monoclinic CdS2O7 (space group P21/c, monoclinic)
functional: DD-r2SCANH with spin-orbit coupling
computed bandgap energy: 8.99 eV

tetragonal Ca2MgWO6 (space group I4/m, tetragonal)
functional: HSE06
computed bandgap energy: 4.77 eV

Pt6Al3Si (space group Pmn21), no spin
functional: PBE
computed bandgap energy: 0.00 eV

orthorhombic GeO2 (space group Cmc21, orthorhombic)
functional: HSE06
computed bandgap energy: 5.80 eV
lab value: GeO2 (rutile, P42/mnm): band gap 4.6 eV

cubic Li3Pb (space group Fm-3m, cubic)
functional: r2SCAN
computed bandgap energy: 0.00 eV

Ca5SiSb2 (space group Pnma)
functional: r2SCAN+rVV10
computed bandgap energy: 0.51 eV

trigonal CaZn2P2 (space group P-3m1, trigonal)
functional: r2SCANh
computed bandgap energy: 1.60 eV

K2NiF4-type K2MnF4
functional: HSE06
computed bandgap energy: 4.82 eV

trigonal KSnSbI6 (space group P312, trigonal)
functional: r2SCAN+rVV10
computed bandgap energy: 2.18 eV

EuMgSc2O5 (space group Cmcm)
functional: PBE
computed bandgap energy: 0.00 eV

monoclinic Cs2CoO3 (space group C2/m, monoclinic)
functional: HSE06
computed bandgap energy: 2.93 eV

Y4Se5S (space group Pmc21)
functional: HSE06
computed bandgap energy: 1.20 eV

La2Co3Si5 (space group Ibam), no spin
functional: r2SCAN
computed bandgap energy: 0.00 eV

K2Li3AsTe (space group R-3m)
functional: HSE06
computed bandgap energy: 0.54 eV

orthorhombic K2NaScAs2 (space group Ibam, orthorhombic)
functional: HSEsol
computed bandgap energy: 1.88 eV

tetragonal Sr2SiP4 (space group I-42d, tetragonal)
functional: DD-r2SCANH with spin-orbit coupling
computed bandgap energy: 1.63 eV

cubic CsLiMoO4
functional: r2SCAN0
computed bandgap energy: 7.19 eV
lab value: optical gap 4.2 eV (single crystal, optical absorption edge)

triclinic HfMoO4(SeO3) (space group P1, triclinic)
functional: HSE06
computed bandgap energy: 5.07 eV

cubic CsLuF4 (space group Fd-3m, cubic)
functional: PBE0
computed bandgap energy: 6.77 eV

tetragonal LiMn2AgAs2 (space group P4/nmm, tetragonal)
functional: HSE06
computed bandgap energy: 1.42 eV

Cs3Au3As2 (space group Cmce)
functional: HSE06
computed bandgap energy: 1.86 eV

rhombohedral Ba2MgAs2O6 (space group R-3m, rhombohedral)
functional: DD-r2SCANH with spin-orbit coupling
computed bandgap energy: 5.58 eV

tetragonal Nb3PdH3 (space group P4/mmm, tetragonal)
functional: r2SCAN
computed bandgap energy: 0.00 eV

rhombohedral Cs3Ag3Sb2 (space group R-3m, rhombohedral)
functional: HSE06
computed bandgap energy: 1.78 eV